DFT results

Compound	Symmetry	Case	Functional	Remark	Result	measured
Na3LiAl4O8	C2	neutral Na vacancy (site 2 of 2), 32-atom cell	PBE	-	theoretical widest gap near the Fermi level 4.042 eV; theoretical gap between filled and empty levels 0.000 eV	-
stannite Cu2HgSiTe4	I-42m	-	PBEsol0	-	theoretical widest gap near the Fermi level 1.369 eV; theoretical gap between filled and empty levels 1.369 eV	-
Sn2GeSiO8	C2	Sb substituting for Sn, 1 in 4	HSE06@PBE	-	theoretical widest gap near the Fermi level 2.095 eV; theoretical gap between filled and empty levels 1.295 eV; net spin moment of the cell 1 μB; largest spin moment on one atom 0.191 μB	-
Mg3ZnO4	Pm-3m	-	LAK	-	theoretical widest gap near the Fermi level 3.301 eV; theoretical gap between filled and empty levels 3.301 eV	-
Mg4TeO7	F-43m	Al substituting for Mg, 1 in 8	HSE06	doubtful	theoretical widest gap near the Fermi level 1.321 eV; net spin moment of the cell 0.250 μB; largest spin moment on one atom 0.055 μB	-
ordered Sn0.1Ge0.6Si0.3	Cm, #8	P atom occupying a Si lattice site (site 1 of 3), 1 of 9 replaced	GFN1-xTB (tight binding)	-	theoretical widest gap near the Fermi level 0.204 eV; theoretical gap between filled and empty levels 0.000 eV	-
MoWS2Te2	P3m1, #156	Se atom occupying a S lattice site (next to 3 W), 1 of 8 replaced	LDA	-	theoretical widest gap near the Fermi level 0.386 eV; theoretical gap between filled and empty levels 0.386 eV	-
InHF2	P4/mmm, #123	-	HSE06@PBE	-	theoretical widest gap near the Fermi level 2.264 eV; theoretical gap between filled and empty levels 2.264 eV	-
potassium sodium chloride (K2NaCl3)	P-3m1, #164	Se atom occupying a Cl lattice site (next to 6 K), 16.7% selenium-substituted, +1.5% equibiaxial strain in (0001) ∥ cubic {111}	SCAN	-	theoretical widest gap near the Fermi level 2.800 eV; theoretical gap between filled and empty levels 0.000 eV	-
ordered Ga0.75Al0.25N	P3m1, #156	-	LDA	-	theoretical widest gap near the Fermi level 2.518 eV; theoretical gap between filled and empty levels 2.518 eV	Ga0.75Al0.25N (alloy, amorphous): optical gap = 4.1 eV (film, from transmission cutoff near 300 nm, UV-visible transmission)
rutile MgF2	P42/mnm	under +1.5% of biaxial strain in the (001) plane	HSE06@PBE	-	theoretical widest gap near the Fermi level 8.991 eV; theoretical gap between filled and empty levels 8.991 eV	unstrained MgF2 (P42/mnm): optical gap = 11.8 eV (single crystal, approximate one-photon absorption edge)
hafnium zirconium tin sulfide (HfZr2SnS8)	C2/m, #12	neutral native S interstitial, supercell size: 24 atoms	PBE	-	theoretical widest gap near the Fermi level 0.366 eV; theoretical gap between filled and empty levels 0.366 eV	-
cubic strontium titanate	Pm-3m, #221	neutral native O interstitial, supercell size: 40 atoms	HSE03	-	theoretical widest gap near the Fermi level 2.519 eV; theoretical gap between filled and empty levels 2.519 eV; net spin moment of the cell 2 μB; largest spin moment on one atom 1.246 μB	undoped SrTiO3 (cubic perovskite, Pm-3m): band gap = 3.2 eV
ordered Hf0.2Zr0.8O2	I4/m, #87	neutral Hf on the Zr site, supercell size: 45 atoms	PBE0	-	theoretical widest gap near the Fermi level 5.751 eV; theoretical gap between filled and empty levels 5.751 eV	-
aluminum lead niobium oxide (AlPb2NbO6)	Pmm2, #25	N atom occupying an O lattice site (site 4 of 5), dopant: N, 8.33%	rSCAN	-	theoretical widest gap near the Fermi level 0.470 eV; theoretical gap between filled and empty levels 0.409 eV	-
2H-gallium phosphide	-	neutral Ga on the P site, supercell size: 36 atoms	PBE	-	theoretical widest gap near the Fermi level 0.888 eV; theoretical gap between filled and empty levels 0.000 eV	GaP (wurtzite, P63mc): band gap = 2.13 eV (nanostructure, 4 K)
Ge5Si9	P1, #1	-	mBJ	-	theoretical widest gap near the Fermi level 1.200 eV; theoretical gap between filled and empty levels 1.200 eV	-
SrFe2P4O14	P-1	Ge substituting for Fe (site 2 of 2), 1 in 4	HSEsol	not the ground state	theoretical widest gap near the Fermi level 2.513 eV; theoretical gap between filled and empty levels 0.124 eV; net spin moment of the cell 14 μB; largest spin moment on one atom 4.088 μB	-
GeSi2N4	Pm, #6	neutral missing N atom (site 2 of 8), supercell size: 28 atoms	revPBE+D3(BJ)	-	theoretical widest gap near the Fermi level 1.225 eV; theoretical gap between filled and empty levels 0.000 eV	-
Ga2BAl3N6	P31m	neutral Al-on-Ga antisite, 36-atom cell	HSE06	-	theoretical widest gap near the Fermi level 4.931 eV; theoretical gap between filled and empty levels 4.931 eV	-
In4PAs2Sb	Pmm2, #25	-	PBEsol0	doubtful: the step to a band edge, which was taken from another method's bands, may not hold here	theoretical widest gap near the Fermi level 0.578 eV; theoretical gap between filled and empty levels 0.578 eV	-
AlGa2NP2	Imm2, #44	neutral missing N atom, supercell size: 30 atoms	mBJ	-	theoretical widest gap near the Fermi level 0.751 eV; theoretical gap between filled and empty levels 0.000 eV	-
SiC7	P-42m, #111	neutral H interstitial, biaxially strained by +0.8% in the (001) plane, cell of 32 atoms	HSE06	doubtful	theoretical widest gap near the Fermi level 1.490 eV	-
α-calcium hydride	-	La atom occupying a Ca lattice site, 1 of 8 replaced	HSEsol	-	theoretical widest gap near the Fermi level 3.132 eV; theoretical gap between filled and empty levels 0.000 eV	-